First-principles data

GFN1-xTB (tight binding) gives In₃AlP₂As₂ (P3m1) (-4.5% uniaxial strain along [1-100]) (remark: without LO-TO splitting) a highest phonon wavenumber at q = 0 (without LO–TO splitting) of 388 cm-1.

PET-OMAD-S (machine-learned potential) gives lithium gallate (I-42d) a cell volume per atom of 11 Å³/atom. As measured, LiGaO2 (Pna21) has a volume of 10.75 Å³/atom (diffraction).

SevenNet-0 (machine-learned potential) gives CoPtW2P4 (P-3m1) (remark: doubtful: it relaxed to a cell whose proportions differ from the given one's by over 8%; without LO-TO splitting) a highest phonon wavenumber at q = 0 (without LO–TO splitting) of 308 cm-1.

PBEsol predicts that CsTlBa2Br6 (R3) has a static εr of 8.

r2SCAN predicts that Ti2Co2Al (Immm) has a cell volume per atom of 14 Å³/atom.

PET-OMAD-S+D3(BJ) (machine-learned potential) gives AlSiCN (P3m1) a mean κ_lat (T = 300 K) of 303.3 W/(m K), a κL (⊥ c, 300 K) of 334.1 W/(m K), a lattice thermal conductivity in the c direction at room temperature of 241.6 W/(m K) and an isotropic average of the lattice thermal conductivity tensor at room temperature in the absence of isotopic disorder of 313.7 W/(m K).

r2SCAN gives Ag₅In (P-62m) an a-axis lattice constant of 5.080 Å, a lattice parameter c of 4.820 Å, a density of 10.09 g/cm³ and an avg. NN distance rNN of 2.928 Å.

B1WC predicts that GaAl₄As₃Bi₂ (R3m) has a calculated min. direct gap of 0.356 eV.